Calculations on SiI3At (Pmn21, orthorhombic) (at p = 4 GPa) with HSE06+D3 yield an atomic volume of 34.6 Å³/atom.

Calculations on the La-Cd-In-Al compound LaCdIn2Al4 (P4/mmm, tetragonal) (+1.5% [110] uniaxial strain) with PBEsol yield an atomic volume of 22.8 Å³/atom.

Calculations on Ga6NP4As (P3m1, trigonal) (at p = 10 GPa) with GFN1-xTB (tight binding) yield an atomic volume of 19.0 Å³/atom.

Calculations on NaGaO2 (R-3m) with HSE06 yield an atomic volume of 12.3 Å³/atom. Experiment gives NaGaO2 (Pna21) a volume of 13.12 Å³/atom (diffraction).